Computed values

compound  symmetry  case  theory  remark  result  measured
SnSTe  -  sheet  rev-vdW-DF2  -  near-Fermi-level density of states (DOS, window half-width ≈ 0.2 eV) 0.687 states/eV per atom  -
Ga3Zn  Pm-3m  -  r²SCAN+rVV10  -  near-Fermi-level density of states (DOS, window half-width ≈ 0.2 eV) 0.281 states/eV per atom; average vF 16.82 10⁵ m/s  -
copper stannate (CuSnO3)  R-3  at the lattice parameters of MnSnO3  DFT-LDA  -  near-Fermi-level density of states (DOS, window half-width ≈ 0.2 eV) 0.867 states/eV per atom; largest single-site spin moment (m_max) 0.580 Bohr magnetons  -
B2 MgY  Pm-3m  -  DFT-LDA  -  near-Fermi-level density of states (DOS, window half-width ≈ 0.2 eV) 1.219 states/eV per atom; average vF 2.936 10⁵ m/s  -
Mg2FeVO6  P4/mmm  -  DFT (PBE)  -  near-Fermi-level density of states (DOS, window half-width ≈ 0.2 eV) 0.270 states/eV per atom; spin polarization near the Fermi level -55.61 %; largest single-site spin moment (m_max) 2.221 Bohr magnetons  -
Cr3Fe3Ge2  Amm2  -  DFT (PBEsol)  -  near-Fermi-level density of states (DOS, window half-width ≈ 0.2 eV) 0.916 states/eV per atom; spin polarization near the Fermi level 1.19 %; largest single-site spin moment (m_max) 1.946 Bohr magnetons  -
Pb2ZrNbO6  P4/mmm  under biaxial strain of +2% in the (001) plane  DFT (r2SCAN)  -  near-Fermi-level density of states (DOS, window half-width ≈ 0.2 eV) 0.464 states/eV per atom; average in-plane stress (σxx + σyy)/2 (tensile > 0) 6.526 GPa  -
TiPdGe  P-62m  under biaxial strain of -3% in the (0001) plane  DFT (PBE)  -  near-Fermi-level density of states (DOS, window half-width ≈ 0.2 eV) 0.568 states/eV per atom  -
full-Heusler FeCo2Ge  -  -  PW91  doubtful  near-Fermi-level density of states (DOS, window half-width ≈ 0.2 eV) 0.727 states/eV per atom; spin polarization near the Fermi level -47.09 %  -
Pt4AgCuIn2  P4/mmm  -  DFT (PBE)  -  near-Fermi-level density of states (DOS, window half-width ≈ 0.2 eV) 0.267 states/eV per atom  -
In  Im-3m  -  LAK  -  near-Fermi-level density of states (DOS, window half-width ≈ 0.2 eV) 0.497 states/eV per atom; average vF 14.26 10⁵ m/s  -
TiVSi4  Amm2  under biaxial strain of -2.4% in the (010) plane  DFT (PBE)  doubtful: the k-mesh, or the interpolation on it, may be too coarse  near-Fermi-level density of states (DOS, window half-width ≈ 0.2 eV) 0.520 states/eV per atom  -
copper (Cu)  Fm-3m  -  PW91  -  near-Fermi-level density of states (DOS, window half-width ≈ 0.2 eV) 0.292 states/eV per atom; average vF 11.30 10⁵ m/s  -
CuZr  Cmcm  under biaxial strain of +1.5% in the (100) plane  DFT (r2SCAN)  -  near-Fermi-level density of states (DOS, window half-width ≈ 0.2 eV) 0.899 states/eV per atom; average vF 2.518 10⁵ m/s; E(ε) − E(0) 4.087 meV atom⁻¹; average in-plane stress (σxx + σyy)/2 (tensile > 0) 2.779 GPa  -
niobium (Nb)  Im-3m  -  revPBE  -  near-Fermi-level density of states (DOS, window half-width ≈ 0.2 eV) 1.581 states/eV per atom; average vF 5.391 10⁵ m/s; Drude plasma energy ħω_p averaged over directions 8.945 eV; orientationally averaged ρλ figure of merit 4.018 10⁻¹⁶ Ω m²  plasma energy 7.91 eV (from infrared Drude fit, optical), product of resistivity and mean free path 3.72 10⁻¹⁶ Ω m² (the material constant of Mayadas et al.)
RhCu  Pm-3m  at 12 gigapascals  DFT (PBE)  -  near-Fermi-level density of states (DOS, window half-width ≈ 0.2 eV) 1.978 states/eV per atom; average vF 2.703 10⁵ m/s  -